Calculated properties

MoSSe (P-3m1), sheet, 2 layers; HSE06@PBE; calculated smallest valence-to-conduction band gap at the same k-point: 2.290 eV
Hg₂As₃I (C2/c); HSE06; calculated smallest valence-to-conduction band gap at the same k-point: 1.334 eV
low quartz (silica), (0001) facet, 5.5 Å film; LDA; calculated smallest valence-to-conduction band gap at the same k-point: 3.485 eV [experimental value: bulk SiO2 (P42/mnm): optical gap = 8.75 eV (single crystal, 290 K, optical absorption threshold)]
cubic boron nitride, (110) facet, 6.4 Å film; GLLB-SC; calculated smallest valence-to-conduction band gap at the same k-point: 4.966 eV [experimental value: BN (hexagonal (layered), P63/mmc): smallest direct gap = 6.42 eV (film, 300 K, photocurrent excitation spectroscopy)]
PbC2O4 (P-1), sheet, 2 layers; rev-vdW-DF2; calculated smallest valence-to-conduction band gap at the same k-point: 2.861 eV
W₂SSe₂Te (Cm), two-dimensional crystal, 1 layer; LDA; calculated smallest valence-to-conduction band gap at the same k-point: 1.441 eV
ordered Si₀.₅Ge₀.₅ (R-3m), (0001) facet, 12.9 Å film, hydrogen-capped; PBE0@PBE; calculated smallest valence-to-conduction band gap at the same k-point: 2.297 eV
rocksalt rubidium fluoride, (001) facet, 5.7 Å film; HSE06; calculated smallest valence-to-conduction band gap at the same k-point: 6.397 eV [experimental value: bulk RbF (Fm-3m): band gap = 10.0 eV (approximate value)]
yttrium orthoaluminate, (11-20)-oriented film, about 8 Å thick (on the ordered crystal's own axes), with S for the outermost O; r2SCAN; calculated smallest valence-to-conduction band gap at the same k-point: 3.679 eV
Ag₃In₂BiO₆ (C2/m), (010) facet, 15.3 Å film; PBEsol0; calculated smallest valence-to-conduction band gap at the same k-point: 3.382 eV
γ-InSe (R3m); HSE06; calculated smallest valence-to-conduction band gap at the same k-point: 1.016 eV [experimental value: smallest direct gap = 1.35 eV (rhombohedral)]
ordered In₀.₅Ga₀.₅Se (R3m), two-dimensional crystal, 4 layers; BLYP+D3(BJ); calculated smallest valence-to-conduction band gap at the same k-point: 0.467 eV